r2SCAN run on HfNbTi2O8 [Cmmm] finished: density = 6.034 g/cm³, mean distance to the nearest neighbour = 1.994 Å, lattice constant a = 6.634 Å, lattice constant b = 6.676 Å, lattice constant c = 6.153 Å, mean distance from the Nb site to its 6 nearest neighbours = 2.003 Å
PBE+U run on Sr3Ir2NiO9 [P63/mmc] finished: formation energy = -2.05 eV/atom
PBE run on LiAgCl2 [P4/mmm] finished: volume = 20.7 Å³/atom
LDA run on Ge5Si3 [Cm], +2% biaxial strain in the (001) plane finished: energy relative to the unstrained cell = 8.519 meV/atom, mean in-plane stress, positive in tension = 3.098 GPa
TPSS run on Pb2ZrNbO6 [P4/mmm], +2% uniaxial strain along [001] finished: density of states within about 0.2 eV of the Fermi level = 0.344 states/eV per atom, energy relative to the unstrained cell = 4.348 meV/atom, uniaxial stress, positive in tension = 5.033 GPa
LDA run on β-gallium selenide, at 1.5 GPa (remark: without LO-TO splitting) finished: highest zone-center phonon = 324 cm-1 [experiment: GaSe (hexagonal layered (beta), P63/mmc) at ambient pressure: highest zone-centre phonon = 306.4 cm⁻¹ (single crystal, Raman scattering)]
PBE+D3(BJ) run on HfSnS4 [P-3m1], +1% uniaxial strain along [11-20] finished: energy relative to the unstrained cell = 0.859 meV/atom, uniaxial stress, positive in tension = 1.231 GPa
PBE run on TiMoSi2 [Pmm2] (remark: doubtful: it includes the strain energy of another functional's geometry) finished: formation energy = -0.38 eV/atom
PBE run on AlCrCSi [R3m], at 6 GPa (remark: doubtful) finished: lattice constant c = 18.51 Å
PBEsol run on CsCl-type rubidium iodide [Pm-3m], -2% biaxial strain in the (001) plane finished: energy relative to the unstrained cell = 4.074 meV/atom, mean in-plane stress, positive in tension = -0.731 GPa
PBE run on IrPt3Ge2Si2 [Pm] finished: lattice constant a = 5.643 Å, lattice constant b = 3.665 Å, lattice constant c = 6.112 Å, density = 12.86 g/cm³, mean distance to the nearest neighbour = 2.458 Å, β of the conventional cell = 90.22 °
PBE run on wurtzite CdTe [P63mc] finished: formation energy = -0.46 eV/atom [experiment: CdTe (zincblende, F-43m): formation enthalpy = -22.1 kcal/mol]